DFT results

Calculations on actinium oxyfluoride (#216) (temperature: 300) with Boltzmann equation in the hybrid HSE06 yield a mean lattice thermal conductivity at 300 K by the Boltzmann equation in HSE06 of 9.97 W/(m K), a lattice thermal conductivity in its worst direction at 300 K by the Boltzmann equation in HSE06 of 9.97 W/(m K), a ratio of the best direction's lattice thermal conductivity to the worst's at 300 K by the Boltzmann equation in HSE06 of 1.00, a mean width of the phonons, as a share of their frequency, at 300 K by the Boltzmann equation in HSE06 of 2.32 % and a share of the lattice thermal conductivity that is tunnelling between modes at 300 K by the Boltzmann equation in HSE06 of 1.74 %. Calculations on Zr2Rh2GeTe (#115) with DFT (PBEsol) yield a bulk modulus of 152 GPa. Calculations on Mg3W2Mo3N10 (R3m) with hybrid DFT (HSE06) yield a calculated band gap of 0.77 eV. Calculations on Ti2InN (#194) with DFT (r2SCAN) yield a width of the hyperbolic range of photon energy of 0.00 eV, a chroma C* of 5, a lightness L* of 79, a redness a* of -4, a yellowness b* of 4 and a least plasma energy over polarisations of 3.36 eV. With hybrid DFT (HSE06), we obtain for In4SbP3 (#115) a calculated least direct gap of 0.71 eV. Calculations on MgGaSiAs3 (#20) with r²SCAN+rVV10 yield a density of 4.18 g/cm³, an energy above competing phases of 23 meV/atom and a cohesive energy of 3.54 eV/atom. With DFT (r2SCAN), we obtain for Ho8Bi3O8Te (#164) a bulk modulus of 106 GPa. With hybrid DFT (HSE06), we obtain for rutile titanium dioxide (#136) a volume of 10.3 Å³/atom. Experimentally, it has a volume of 10.39 Å³/atom (300 K, diffraction). Calculations on HfGeSe3 (Pnma) with hybrid DFT (HSE06) yield a calculated band gap of 1.31 eV. Calculations on Hf4TiSn3O16 (#1) with hybrid DFT (HSE06) yield a calculated band gap of 4.83 eV. Calculations on ScAsS (101) (#62) with DFT (r2SCAN) yield a surface energy of 0.92 J/m2. Calculations on CaNiCo2O6 (001) (#62) with r²SCAN+rVV10 yield an ionization energy of 5.12 eV. Calculations on BaLa2Th(BO3)4 (#2) (temperature: 300) with DFT (r2SCAN) yield a lattice thermal conductivity along c at 300 K by the Boltzmann equation in r2SCAN of 2.15 W/(m K). Calculations on ThTiO4 (#88) with DFT (r2SCAN) yield a shear modulus of 45 GPa and a Young's modulus of 124 GPa. With DFT (r2SCAN), we obtain for KTa2RuTe3 (#6) a spin polarisation of the current, negative for the minority spin of 0.00 %, a lowest plasma frequency of any direction of 0.21 eV, a highest plasma frequency in r2SCAN of 1.19 eV, a resistivity times mean free path of 180.1 10⁻¹⁶ Ω m², a resistivity times mean free path, along the best axis of 68.2 10⁻¹⁶ Ω m² and a root-mean-square Fermi velocity of 1.73 10⁵ m/s. With r²SCAN+rVV10, we obtain for Er2HfS5 (#62) a density of 7.14 g/cm³ and an energy above competing phases of -3 meV/atom. With r²SCAN+rVV10, we obtain for GaWSe3 (P3) a density of 7.08 g/cm³, an energy above competing phases of 12 meV/atom and a cohesive energy of 4.53 eV/atom. Calculations on Bi2Nb3Te5 (#1) with r²SCAN+rVV10 yield a bulk modulus of 34 GPa. Calculations on Sc3Rh4Al (P4/nmm) with DFT (r2SCAN) yield a shear modulus of 73 GPa and a Young's modulus of 192 GPa. With r²SCAN+rVV10, we obtain for Be9Sb2SiTe8 (#115) a formation energy of -0.36 eV/atom. With DFT (r2SCAN), we obtain for Cu2HgSnSe2S2 (#5) a net magnetic moment of 0.00 μB/atom. Calculations on Sc4N3 (C2/c) (spin-orbit: if heavy) with DFT (r2SCAN) yield a phonon-limited resistivity at 300 K along the best direction in r2SCAN, with any correction for spin-orbit coupling of 24.86 μΩ cm, a ratio of the highest to the lowest resistivity by direction in r2SCAN, with any correction for spin-orbit coupling of 1.51, a phonon-limited resistivity at 77 K by Ziman's formula of 1.08 μΩ cm, a rise of the phonon-limited resistivity with temperature at 300 K in r2SCAN, with any correction for spin-orbit coupling of 0.493 % per K, a Drude lifetime of the electrons at 300 K in r2SCAN, with any correction for spin-orbit coupling of 20.6 fs and a plasma energy in r2SCAN, with any correction for spin-orbit coupling of 2.90 eV. Calculations on CuZn2Ga (#25) with r²SCAN+rVV10 yield a spin polarisation of the current, negative for the minority spin of 0.00 %, a root-mean-square Fermi velocity of 12.14 10⁵ m/s, a lowest plasma frequency of any direction of 6.94 eV, a resistivity times mean free path of 9.9 10⁻¹⁶ Ω m², a resistivity times mean free path, along the best axis of 7.7 10⁻¹⁶ Ω m² and a resistivity times mean free path, along the worst axis of 12.4 10⁻¹⁶ Ω m². With an independent-particle absorption spectrum (r²SCAN+U), we obtain for barium cuprate (#63) a limiting solar efficiency of a film 100 nm thick of 25.1 %.